First-principles data

Q: What does revTPSS give for tetragonal Ru2NbTi in P4/mmm ((001) in-plane biaxial strain of +1%)?
A: The computed band gap is 0.0 eV.

Task: estimate the HSE06@PBE result for K3Ta2NbO9 in P4/mmm (-1% biaxial strain in the (110) plane).
Answer: computed band gap 3.5 eV

Task: estimate the PBE+D3(BJ) result for ReSSe in P-3m1 (-1% biaxial strain in the (0001) plane).
Answer: computed band gap 0.0 eV
In the lab, unstrained ReSSe (alloy, P-1) shows an optical gap of 1.39 eV (exciton peak in optical absorption).

Task: estimate the GGA-PBE result for trigonal MoNb2TiN4 in P3m1 ((11-20) in-plane biaxial strain of +0.5%).
Answer: computed band gap 0.0 eV